Compound & Symmetry & System & Theory & Result & expt. \\
\hline
Se3 Te1 Zr2 & C2/m & - & HSE06+D3 & calculated minimum vertical band gap 0.554 eV & - \\
In1 Mg2 O6 Sb1 & R3 & uniaxially strained by +2% along [0001] & HSE06 & calculated minimum vertical band gap 4.073 eV; median of the optical transition energies 11.27 eV; strain energy 3.043 meV/atom; σ (uniaxial, tension positive) 4.570 GPa & - \\
Al3 Ga2 N1 P4 & R3m & lattice fixed to that of Ga$_{2}$Al$_{3}$NAs$_{4}$ & r2SCAN & calculated minimum vertical band gap 0.449 eV & - \\
Br1 Cs1 F2 & R$\bar{3}$m & - & HSE06 & calculated minimum vertical band gap 4.993 eV; C$_{11}$ 17.09 GPa; C$_{12}$ 9.44 GPa; C$_{13}$ 10.44 GPa; C$_{33}$ 17.39 GPa; C$_{44}$ -0.22 GPa & - \\
Ge2Bi2Te5 & - & sheet & GW (G₀W₀@r2SCAN) & calculated minimum vertical band gap 1.178 eV & - \\
Cd1 O6 Si2 Sn1 & R$\bar{3}$ & - & r2SCANh & calculated minimum vertical band gap 2.414 eV & - \\
Ca5B3O9F & Cm & +2.25% shear strain between [100] and [010] & PBEsol & calculated minimum vertical band gap 4.258 eV & - \\
Cd3 Mg1 Se5 Te1 Zn2 & Cm & under +0.75% shear between [100] and [010] & LDA & calculated minimum vertical band gap 0.666 eV & - \\
CdZnSSe & P63mc & +2% biaxial strain in the (10-10) plane & r2SCAN & calculated minimum vertical band gap 1.456 eV & Cd0.5Zn0.5S0.5Se0.5 (wurtzite, P63mc): band gap 2.43 eV (film, 300 K, optical transmission) \\
Bi2 Ge2 O7 & Fd$\bar{3}$m & - & HSE06 & calculated minimum vertical band gap 4.499 eV; directionally averaged hole effective mass (harmonic mean) 2.574 m0 & - \\
As2 Ca1 Li4 & R$\bar{3}$m & - & r2SCAN & calculated minimum vertical band gap 2.276 eV & - \\
MgCl$_{2}$ (anhydrous magnesium chloride) & - & two-dimensional (2D) nanosheet & HSE06 & calculated minimum vertical band gap 7.487 eV; directionally averaged hole effective mass (harmonic mean) 0.958 m0 & - \\
As1 K1 Rb2 & P6$_{3}$/mmc & (0001) in-plane biaxial strain of +1% & LAK & calculated minimum vertical band gap 0.467 eV & - \\
Ba$_{2}$SiO$_{4}$ (dibarium silicate) & P2$_{1}$/m & (100) in-plane biaxial strain of -3.6% & HSE06 & calculated minimum vertical band gap 6.231 eV; mean biaxial stress (tension positive) -3.232 GPa & - \\
La1 Li1 O2 & R$\bar{3}$m & - & sX-LDA & calculated minimum vertical band gap 5.516 eV & - \\
K1 Li1 Nb2 S6 & R3 & (10$\bar{1}$0) in-plane biaxial strain of +2% & HSE06 & calculated minimum vertical band gap 2.102 eV & - \\